DFT results

Within r2SCAN, LiCr₂Te₄ (Fd3̄m) is found to have a formation energy of -0.57 eV atom⁻¹.

Al₆Sb₄Te₃ (R3) was studied in r²SCAN+rVV10, where its shear modulus equals 26 GPa and its tensile modulus equals 65 GPa.

GeF₄ (I4/mmm) was studied in HSE06, where its calculated smallest direct gap equals 6.38 eV and its calculated fundamental gap including spin–orbit effects equals 6.12 eV.

Within r2SCAN, the (100) surface of rutile MgF2 (P42/mnm) is found to have a specific surface energy of 0.88 J m⁻².

Within r²SCAN+rVV10, (C₂H₆)(CH₄)(HCl)₂(PBrF₂) (P1̄) is found to have a formation energy of -0.60 eV atom⁻¹.

Mg₃TiNi₂ (Fd3̄m) was studied in r2SCAN, where its formation energy equals -0.25 eV atom⁻¹.

GeTe (P2₁3) (start: r²SCAN) was studied in G0W0 from r²SCAN, where its lowest direct r2SCAN+G0W0 bandgap equals 1.01 eV and its energy of the minimum direct gap above E_g in r²SCAN-based G₀W₀ equals 0.00 eV.

Within r²SCAN+rVV10, In₄AsP₃ (P4̄3m) is found to have a calculated smallest direct gap of 0.81 eV.

A (110)-oriented surface of BaIrSi₃ (I4mm) was studied in r2SCAN, where its vacuum work function equals 3.36 eV.

NiNb₂O₆ (P4₂/mnm) was studied in r²SCAN+U, where its formation energy equals -2.62 eV atom⁻¹.

Si₂As₁₁ (P2/m) was studied in r²SCAN+rVV10, where its V/N equals 23.6 Å3/atom.

SO₂Cl₂ (Fdd2) was studied in HSE06+D3, where its calculated smallest direct gap equals 5.76 eV, its D_calc equals 2.08 g/cm3 and its energy relative to competing phases equals -82 meV/atom.

A (022̄1)-oriented surface of WO₃ (R3c) was studied in r2SCAN (remark: perhaps lowered by a distortion), where its specific surface energy equals 0.67 J m⁻².

Experimentally, In2Se3 (R-3m) has a volume of 27.85 Å³/atom (diffraction). In₂Se₃ (Cmc2₁) was studied in r²SCAN+rVV10, where its V/N equals 26.1 Å3/atom.

The (101) surface of KLiZnSbP (P4/nmm) was studied in r²SCAN+rVV10, where its vacuum work function equals 2.61 eV.

CaMg₄HgSi (P4/mmm) was studied in r2SCAN, where its magnetic moment equals 0.00 μB per atom.